Computed values

formula  symmetry  system  theory  remark  result  expt.
MgCd₂ZnTe₄  Cm  -  r²SCAN  -  E_form -0.67 eV per atom  -
Th2N2S  I4/mmm  -  LDA  doubtful  directionally averaged hole effective mass (harmonic mean) 0.457 m₀  -
Y2AlN3  I4/mmm  -  GGA-PBE  -  E_form -1.34 eV per atom  -
In₃AlP₃As  Amm2  -  GGA-PBE  -  lattice parameter along the a axis 3.858 Å; lattice parameter b 10.99 Å; c 7.803 Å; mass per unit volume 5.414 g/cc; mean distance to the closest neighbouring atom 2.653 Å; shortest Al–neighbor distance in the first coordination shell 2.567 Å  -
B2 AuZn  -  -  MACE-MPA-0 (machine-learned potential)  -  compression modulus 119 GPa  bulk modulus 138.4 GPa (single crystal, from measured elastic constants)
V₃Zn  Pmm2  -  GGA-PBEsol  -  lowest zone-center optical phonon frequency (negative if imaginary) -143.4 cm-1  -
AuSbO₂  R-3m  in the AuAlO₂ lattice  r²SCAN  -  density of states N(E) averaged over approximately E_F ± 0.2 eV 0.409 states/eV per atom; mean carrier speed at the Fermi energy 4.660 10⁵ m/s  -
TiMoS₂Se₂  -  nanosheet  GGA-PBE  -  density of states N(E) averaged over approximately E_F ± 0.2 eV 0.554 states/eV per atom  -
Fe₅Pd  P-3m1  -  MACE-MPA-0 (machine-learned potential)  not the ground state  cell volume per atom 12.6 Å^3/atom  -
WAs  I4₁md  -  revTPSS  -  density of states N(E) averaged over approximately E_F ± 0.2 eV 0.614 states/eV per atom; mean carrier speed at the Fermi energy 4.179 10⁵ m/s  -
Ag₂NiMo₂O₈  P-1  -  PBE+U  -  net magnetization 0.15 μB/atom  -
InAlSb₂  R3m  -1% strain applied along the [0001] axis  GW (G₀W₀@PBE)  -  calculated E_g (direct) 0.852 eV  -